Crystal & Symmetry & Theory & Remark & Enthalpy of formation [eV per atom] & measured \\
\hline
silver indium disulfide (AgInS2) & #166 & r2SCAN meta-GGA & - & -0.53 & - \\
Ga2Ge2Se5 & #164 & DFT-LDA & - & -0.36 & - \\
Hg3PtSe3Te & #123 & DFT (PBEsol) & - & -0.03 & - \\
C3MoNbTa & #156 & vdW-DF & doubtful: it includes the strain energy of another functional's geometry & -0.43 & - \\
C3Si2Zr & #156 & r²SCAN+rVV10 & - & 0.41 & - \\
In2O4SnZn & #164 & DFT (PBE) & - & -1.03 & - \\
magnesium monosulfide (MgS) & #186 & WC & doubtful: it includes the strain energy of another functional's geometry & -1.44 & MgS (Fm-3m): formation enthalpy = -346 kJ/mol (298.15 K) \\
ordered Al0.25In0.25Ga0.5Sb & #16 & optB88-vdW & - & 0.02 & - \\
CNNb2 & #38 & DFT (PBE) & doubtful: it includes the strain energy of another functional's geometry & -0.81 & - \\
Cu2Pt & #71 & DFT-LDA & - & -0.11 & - \\
S2V3 & #155 & TPSS & - & -0.45 & - \\
La2Zn17 & #166 & WC & doubtful: it includes the strain energy of another functional's geometry & -0.25 & formation enthalpy = -473.2 kJ/mol (powder, 298 K, solution calorimetry in liquid tin) \\
ordered InP0.75As0.25 & #166 & MACE-MPA-0 (machine-learned potential) & - & -0.01 & - \\
ordered AlSb0.75As0.25 & #215 & revPBE+D3(BJ) & doubtful: it includes the strain energy of another functional's geometry & -0.08 & - \\
Li4NbAg3O8 & C2/m & DFT (PBEsol) & - & -1.32 & - \\
CaCrLa2O6 & #148 & LAK & doubtful: it includes the strain energy of another functional's geometry & -3.21 & - \\
SrSi2 & P4132 & DFT (PBE) & - & -0.37 & SrSi2 (I41/amd): formation enthalpy = -120.9 kJ/mol (298 K, Knudsen effusion mass spectrometry and weight loss) \\
Si4Ti3W & #25 & optB88-vdW & doubtful: it includes the strain energy of another functional's geometry & -0.31 & - \\
MoO9W2 & #65 & DFT (PBE) & doubtful: it includes the strain energy of another functional's geometry & -2.02 & - \\
CdO2Sn & #99 & r2SCAN meta-GGA & doubtful: it includes the strain energy of another functional's geometry & -1.10 & - \\
TaWS2Se2 & Pm & DFT (PBE) & doubtful: it includes the strain energy of another functional's geometry & -0.77 & - \\
SnCd2ZnO4 & P3m1 & DFT (PBEsol) & - & -1.07 & - \\
FeTeSe & Pmn21 & rSCAN & doubtful: it includes the strain energy of another functional's geometry & -0.16 & - \\
AlAsTa & #5 & PET-OMat-S (machine-learned potential) & - & -0.24 & - \\
Ta2NbC3 & P-6m2 & PET-OMat-S (machine-learned potential) & - & -0.43 & - \\
Ir2Si & #194 & DFT (PBE) & - & -0.31 & - \\
ordered SnS0.6Te0.4 & #139 & DFT-LDA & - & -0.37 & - \\
ordered CdSi0.5Ge0.5As2 & #82 & DFT (PBEsol) & - & -0.07 & - \\
ordered Mg0.5Cd0.5SnO3 & #146 & DFT (PBE) & - & -1.75 & - \\
ordered Mg0.75Zn0.25S & #187 & DFT (PBE) & - & -1.15 & - \\
BaClP & #107 & DFT (PBEsol) & - & -0.94 & - \\
AuLa4LiO8 & #65 & DFT-LDA & - & -2.98 & - \\